Q: What does HSE06 give for ordered Hg$_{0.5}$Zn$_{0.5}$Te in I$\bar{4}$2d?
A: The theoretical energy band gap is 0.98 eV.

Task: estimate the HSE06 result for Ge1 Li2 S3 in P6$_{1}$.
Answer: theoretical energy band gap 3.13 eV

Task: estimate the r2SCANh result for TlScZr3Ti4O16 in P1.
Answer: theoretical energy band gap 4.89 eV

Task: estimate the r2SCANh result for S3 Sb1 Sc1 in Pnma.
Answer: theoretical energy band gap 2.24 eV

Q: What does HSE06 give for Sr4As2O in I4/mmm?
A: The theoretical energy band gap is 1.83 eV.

Task: estimate the HSE06+D3 result for B4O5N3H7 in P21.
Answer: theoretical energy band gap 6.51 eV

Q: What does HSE06 give for ordered PbSb$_{0.25}$P$_{0.75}$ in P$\bar{3}$?
A: The theoretical energy band gap is 0.83 eV.

Q: What does r2SCAN+rVV10 give for Cs1 Hf1 O3 Rb1 in Pnma?
A: The theoretical energy band gap is 4.38 eV.

Q: What does r²SCAN give for ordered Sn$_{0.25}$Ge$_{0.75}$O$_{2}$ in Immm?
A: The theoretical energy band gap is 2.01 eV.

Q: What does vdW-DF3-opt2 give for tiemannite (HgSe)?
A: The theoretical energy band gap is 0.00 eV.
In experiments on it, the band gap is 0.0 eV (zero-gap material).

Task: estimate the HSE06 result for Ca1 Pb1 Se2 in I4$_{1}$/amd.
Answer: theoretical energy band gap 1.83 eV

Task: estimate the HSE06 result for In1 Li2 N2 O2 P1 in Pmn2$_{1}$.
Answer: theoretical energy band gap 3.66 eV

Task: estimate the HSE06+D3 result for HfBr2 in P63/mmc.
Answer: theoretical energy band gap 1.00 eV

Q: What does HSE06 give for Zn2GaO2N in P3m1?
A: The theoretical energy band gap is 2.28 eV.

Q: What does r²SCAN give for Ba3 Li2 O16 S2 Si2 Zr1 in P$\bar{3}$?
A: The theoretical energy band gap is 4.52 eV.

Task: estimate the HSE06 result for Cd1 Ge1 Se3 in C222.
Answer: theoretical energy band gap 1.84 eV

Q: What does r²SCAN give for Pr4 Sb8 Sn3 in C2/m (spin polarization neglected) (remark: 4f levels left out)?
A: The theoretical energy band gap is 0.00 eV.

Task: estimate the HSE06 result for N2 S1 Th2 in P$\bar{3}$m1.
Answer: theoretical energy band gap 2.40 eV

Q: What does TASK give for As2 Si2 Zn1 in I4$_{1}$/amd?
A: The theoretical energy band gap is 0.09 eV.

Task: estimate the HSE06 result for F3 P1 in P2$_{1}$3.
Answer: theoretical energy band gap 7.41 eV

Task: estimate the B3LYP result for O2 Ti1 in P$\bar{3}$m1.
Answer: theoretical energy band gap 4.54 eV
As measured, O2 Ti1 (phase not stated) has a band gap of 3.0 eV (298 K).

Q: What does DD-r2SCANH with spin-orbit coupling give for Zn(OH)$_{2}$·H$_{2}$O in P1?
A: The theoretical energy band gap is 7.95 eV.

Task: estimate the r2SCAN+D4 result for As8 Se3 Si6 in P31m.
Answer: theoretical energy band gap 0.91 eV

Task: estimate the r²SCAN result for Al4 Mn4 Si3 in I4/mmm.
Answer: theoretical energy band gap 0.00 eV

Q: What does HSE06 give for B1 Co1 O3 in R$\bar{3}$c?
A: The theoretical energy band gap is 3.27 eV.

Task: estimate the r2SCAN+U result for Fe1 K3 O4 in P2$_{1}$2$_{1}$2$_{1}$.
Answer: theoretical energy band gap 0.86 eV

Task: estimate the HSE06 result for B14 Ir2 W5 in P2$_{1}$/m.
Answer: theoretical energy band gap 0.00 eV

Task: estimate the HSE06 result for Ag1 As1 Se2 in R$\bar{3}$.
Answer: theoretical energy band gap 1.66 eV
Experimentally, Ag1 As1 Se2 (rocksalt (B1), Fm-3m) has a band gap of 0.9 eV.

Q: What does r2SCAN+rVV10 give for In2S3 in R-3c?
A: The theoretical energy band gap is 1.08 eV.
In experiments on In2S3 (beta, tetragonal, I41/amd), the band gap is 2.0 eV (single crystal, optical absorption).

Q: What does G0W0 with spin-orbit coupling give for Be3 Mg1 Se4 in Pmn2$_{1}$?
A: The theoretical energy band gap is 4.87 eV.

Task: estimate the HSE06 result for Mg1 O3 Sn2 in Pnma.
Answer: theoretical energy band gap 1.63 eV

Q: What does r2SCANh give for Ga1 La1 O9 Sr2 V2 in C2?
A: The theoretical energy band gap is 1.43 eV.